Calculated properties

Calculations on LiScAuGa (F-43m) with MGGAC yield a me* of 0.79 mₑ.
With HSE12, we obtain for L12 YAl3 (Pm-3m) a computed band gap of 0.00 eV.
Calculations on defect chalcopyrite CdIn2Te4 (I-4) with HSE06 yield a computed band gap of 1.61 eV. In the lab, it shows a band gap of 1.26 eV.
Calculations on magnetite (Fe3O4) (under an applied pressure of 20 GPa) with CHGNet 0.3.0 (machine-learned potential) yield a wavenumber of the lowest-lying optical phonon at the Brillouin zone centre (negative if imaginary) of -749.8 cm^-1.
Calculations on SnInAu (F-43m) with LDA yield a formation enthalpy of -0.24 eV atom⁻¹.
Calculations on TaSbO5 (P4/n) with PBEsol yield an orientationally averaged electronic relative permittivity εr,∞ of 4.928, a directionally averaged long-wavelength refractive index of 2.220 and an optical anisotropy Δn (ne − no) of 0.044.
With HSE06, we obtain for Zr3Ti3MnCo2Pd3 (Cmm2) a mean atomic volume of 15.5 Å^3/atom.
Calculations on PbHgCl6 (R-3) with PET-MAD-S 1.6+D3(BJ) (machine-learned potential) yield a formation enthalpy of -0.82 eV atom⁻¹.
With r2SCAN, we obtain for Nb3TaP2N2 (Cm) a highest Γ-point phonon frequency of the simulation cell of 496.7 cm^-1 and a ΔE_mix vs. Cm TaNb3P4 and Cm TaNb3N4 of 258.6 meV per atom.
Calculations on CuNiRhZr (Pmmm) (uniaxial strain ∥ [001]: +3%) with HSE06 yield a DOS within ~0.2 eV of EF of 0.159 states/eV per atom, an average electron speed at the Fermi level of 4.887 10⁵ m/s, a strain-induced change in total energy of 6.872 meV per atom and an applied uniaxial stress (σ > 0 for tension) of 5.012 GPa.
With PET-MAD-S 1.6 (machine-learned potential), we obtain for Ba2STe (P4/mmm) a total-energy difference E − E_R-3m of 54.70 meV per atom.
With r2SCAN+rVV10, we obtain for AlSc7N8 (Cmmm) a mh* (harmonic average over directions) of 0.357 mₑ.
Calculations on W2IrCu (Cmmm) with r2SCAN yield a λ of 0.515 and an electronic MFP λe (T = 300 K) of 6.509 nm.
With optB88-vdW, we obtain for Mg3SnSeTe3 (Pmm2) a wavenumber of the lowest-lying optical phonon at the Brillouin zone centre (negative if imaginary) of 29.80 cm^-1.
Calculations on TiHfGe2O8 (I-4) with HSE06 yield a computed band gap of 4.32 eV.
With r2SCAN+rVV10, we obtain for Pt4Si3Ge (Pm) a mean atomic volume of 15.3 Å^3/atom.
With r2SCAN+D3(BJ), we obtain for NaICl2 (P63/mmc) a wavenumber of the lowest-lying optical phonon at the Brillouin zone centre (negative if imaginary) of -25.16 cm^-1, an orientationally averaged electronic relative permittivity εr,∞ of 3.177 and a directionally averaged long-wavelength refractive index of 1.782.
With DD-PBE0, we obtain for Zr2Mg3Cs2S8 (P-1) a computed band gap of 3.43 eV.
Calculations on CsNaH2 (R3m) with RPA@r2SCAN yield a formation enthalpy of -0.19 eV atom⁻¹.
Calculations on Al2Ga2InN5 (R3m) with PBEsol yield a mh* (harmonic average over directions) of 0.606 mₑ, a G_VRH of 91.86 GPa, a Young's modulus E in the Hill approximation of 235.2 GPa, a second-order elastic constant C11 of 324.1 GPa and a second-order elastic constant C12 of 109.6 GPa.
With PBEsol, we obtain for thortveitite-type Sc2Ge2O7 (ε_biax = +3% in the (100) plane) a strain-induced change in total energy of 11.71 meV per atom and an average in-plane normal stress (+ tensile, − compressive) of 4.849 GPa.
Calculations on InTlFr2Cl6 (Fm-3m) with r2SCAN yield a mean atomic volume of 34.5 Å^3/atom.
Calculations on Pt2ZrS4Te2 (P3m1) with PET-OMat-S (machine-learned potential) (remark: doubtful: it includes the strain energy of another functional's geometry) yield a formation enthalpy of -0.60 eV atom⁻¹.
Calculations on Sn3Ge2Si (I-4m2) with r2SCAN yield a mean atomic volume of 28.2 Å^3/atom.
With r2SCAN, we obtain for Zn3HgS2Te2 (P3m1) a formation enthalpy of -0.53 eV atom⁻¹.
Calculations on HgZn5S2Te4 (P3m1) with r2SCAN (remark: doubtful: the gap is so narrow that the bands may be inverted) yield a me* of 0.09 mₑ.
Calculations on Al3PtLa2 (R-3m) (under an applied pressure of 2 GPa) with HSE06 yield a mean atomic volume of 20.7 Å^3/atom.
With r2SCAN+D3(BJ), we obtain for PdRb2S2 (Immm) (fixed K2PdS2 cell) an εs of 7.4.
Calculations on AgPd3AuSn (P1) with PBEsol yield a DOS within ~0.4 eV of EF of 0.381 states/eV per atom, a G_VRH of 40.97 GPa, a Young's modulus E in the Hill approximation of 113.4 GPa, a highest Γ-point phonon frequency of the simulation cell of 186.9 cm^-1, a VRH Poisson's ratio of 0.384 and a polycrystalline longitudinal sound velocity of 4.137 km/s.
Calculations on CaSrNI (P-3m1) (ε_biax = -1% in the (0001) plane) with r2SCAN yield a strain-induced change in total energy of 1.953 meV per atom and an average in-plane normal stress (+ tensile, − compressive) of -1.280 GPa.
With optPBE-vdW, we obtain for Ba2SrNBi (P4/mmm) a compression modulus of 39 GPa.
Calculations on MoPt2 (Immm) (-2% uniaxial strain along [010]) with r2SCAN+SOC yield a mean atomic volume of 15.0 Å^3/atom. In the lab, unstrained MoPt2 (Immm) shows a volume of 15.06 Å³/atom (diffraction).